1. RbKAl2Br8 in Cmmm: r2SCAN+rVV10 (remark: without LO-TO splitting) top optical phonon 328 cm⁻¹
2. LaYAl2O6 in R32: SevenNet-0 (machine-learned potential) (remark: without LO-TO splitting) top optical phonon 728 cm⁻¹
3. GeSi3 in R3m: SevenNet-0 (machine-learned potential) (remark: without LO-TO splitting) top optical phonon 394 cm⁻¹ [measured: Si0.75Ge0.25 (diamond-type random alloy, Fd-3m): highest zone-centre phonon 502 cm⁻¹ (film, 300 K, Raman scattering)]
4. LaSc2N3 in P-3m1: MACE-MPA-0+D3(BJ) (machine-learned potential) (remark: without LO-TO splitting) top optical phonon 596 cm⁻¹
5. Ba3P in P63/mcm, pressure: 2 GPa: GGA-PBEsol (remark: without LO-TO splitting) top optical phonon 261 cm⁻¹
6. Na2PdO6 in R-3: PET-OMat-S (machine-learned potential) (remark: without LO-TO splitting) top optical phonon 825 cm⁻¹
7. TiNbC2 in P4/mmm: MACE-MPA-0 (machine-learned potential) (remark: without LO-TO splitting) top optical phonon 566 cm⁻¹
8. wurtzite ZnS in P63mc, +0.75% strain applied along the [0001] axis: GGA-PBEsol (remark: without LO-TO splitting) top optical phonon 333 cm⁻¹ [measured: unstrained ZnS (F-43m): highest zone-centre phonon 278 cm⁻¹ (at 16 K, by Raman scattering)]
9. CoPdNi2 in R3m: MACE-MPA-0 (machine-learned potential) (remark: without LO-TO splitting) top optical phonon 261 cm⁻¹
10. ordered Ba0.5Ca0.5HfO3 in P4/mmm: r²SCAN (remark: without LO-TO splitting) top optical phonon 816 cm⁻¹
11. Pd3Au in Pm-3m, fixed Ag3Au cell: GGA-PBE (remark: without LO-TO splitting) top optical phonon 139 cm⁻¹
12. Al4TeSe2S in P3m1: r2SCAN+rVV10 (remark: without LO-TO splitting) top optical phonon 462 cm⁻¹